Calculated properties

[PET-OMAD-S (machine-learned potential)] Y4Sb3S (Pmm2): shear modulus (Hill average) = 35.84 GPa, Young's modulus (Hill average) = 90.82 GPa, Poisson's ratio (Hill average) = 0.267, longitudinal speed of sound in a polycrystal = 4.452 km/s, transverse speed of sound in a polycrystal = 2.510 km/s, elastic Debye temperature = 275.5 K
[optB86b-vdW] BaAu2Al2 (I4/mmm), at 0.5 GPa: density of states within about 0.2 eV of the Fermi level = 0.680 states/eV per atom, enthalpy relative to the P4/nmm structure = 64.02 meV/atom
[hybrid DFT (HSE06)] Zn2B2SiO7 (P-421m): theoretical smallest direct gap = 5.616 eV
[DFT-PBEsol] V3MoGe8 (Immm): density of states within about 0.4 eV of the Fermi level = 0.427 states/eV per atom
[SOGGA] Zr3Ir4Ge4 (Immm): density of states within about 0.4 eV of the Fermi level = 0.490 states/eV per atom
[DFT (r2SCAN)] Cs4CdSc2Cl12 (R-3m) (remark: doubtful): hole mass (harmonic mean over directions) = 1.868 m_e
[DFT (r2SCAN)] ordered PbCdS0.5Se1.5 (Cm), at 1.5 GPa (remark: doubtful): mean electron mass = 0.21 electron masses
[DFT (r2SCAN)] ScInPbCl6 (P312): elastic Debye temperature = 123.5 K
[DFT-PBEsol] CaSb2O4 (I4/mmm): theoretical band gap = 1.26 eV
[r²SCAN+rVV10] C5BCl2MnO5 (Fdd2): mean electron mass = 2.27 electron masses
[HSE06+D3(BJ)] C14H16N2S6 (P-1), at 4 GPa: mean electron mass = 1.31 electron masses
[GAM] C6H6INO (P21), at 1.5 GPa (remark: doubtful: the cell may not be fully relaxed): theoretical band gap = 3.02 eV
[SCAN] CaSc2Pt3 (P4/mmm) (remark: doubtful: it includes the strain energy of another functional's geometry): energy of formation = -1.34 eV per atom
[TASK] CuNCO (Cm) (remark: doubtful): hole mass (harmonic mean over directions) = 3.960 m_e
[hybrid DFT (HSE06)] ordered Cd0.5Zn0.5S0.5Se0.5 (P6_3mc): onset of strong absorption (10 per μm) = 3.786 eV, reflectance at 589 nm = 17.77 %, refractive index at 589 nm = 2.458, extinction coefficient at 589 nm = 0.003, refractive index at 193 nm = 2.603, extinction coefficient at 193 nm = 1.204
[SCAN] Ga2TeSe2 (P1) (remark: doubtful: it includes the strain energy of another functional's geometry): energy of formation = -0.53 eV per atom
[rVV10] C7H5NS5 (P-1): volume = 13.7 Å³ per atom
[DFT-PBEsol] Ag4Pt (R-3m): density of states within about 0.2 eV of the Fermi level = 0.307 states/eV per atom, shear modulus (Hill average) = 43.49 GPa, Young's modulus (Hill average) = 118.8 GPa, elastic constant C11 = 233.5 GPa, elastic constant C12 = 121.9 GPa, elastic constant C13 = 100.5 GPa
[r²SCAN+D3(BJ)] GaS (R-3m), +2.4% uniaxial strain along [11-20], other dimensions held: theoretical smallest direct gap = 1.805 eV [measured: GaS (3-layer polytype, R-3m): band gap = 2.55 eV (film, room-temperature photoluminescence)]
[DFT-PBEsol] Cu2HgSnSe2S2 (Fmm2), (001) in-plane biaxial strain of -0.8%: energy relative to the unstrained cell = 0.656 meV/atom, mean in-plane stress, positive in tension = -0.535 GPa
[PBEsol+U] Eu2Pd2Ag (C2/c): net moment = 2.85 μB per atom
[DFT-PBEsol] Rb2AgBr7 (I4/mmm): energy of formation = -0.94 eV per atom
[DFT (LDA)] TaNb2WS8 (P-6m2): density of states within about 0.4 eV of the Fermi level = 0.533 states/eV per atom
[DFT (r2SCAN)] Ge4RuP4 (P1), ε_[100] = -2.25%, uniaxial: theoretical band gap = 1.26 eV
[GW (G₀W₀@PBE)] Al2O3 (Pbca): theoretical band gap = 8.19 eV [measured: Al2O3 (R-3c): band gap = 9.57 eV (at an unstated temperature, by vacuum ultraviolet spectroscopy)]
[DFT-PBEsol] CaTiAs2O8 (C2/m), same cell size and shape as CaTiP2O8 (remark: doubtful): mean electron mass = 1.36 electron masses
[hybrid DFT (HSE06)] VSTe (R-3m): net moment = 0.44 μB per atom
[PBEsol+D3(BJ)] K3InF6 (I4/m): energy of formation = -2.77 eV per atom
[DFT-PBEsol] Nd2FeCoO6 (P4/mmm): theoretical band gap = 0.00 eV
[r²SCAN+SOC] Sr2MgSn3 (Cm): energy of formation = -0.56 eV per atom
[PET-OMat-S (machine-learned potential)] ordered In0.5Ga0.375Al0.125Sb (P-4m2): volume = 33.2 Å³ per atom
[AM05] Mg8SSe7 (P3m1): mean electron mass = 0.20 electron masses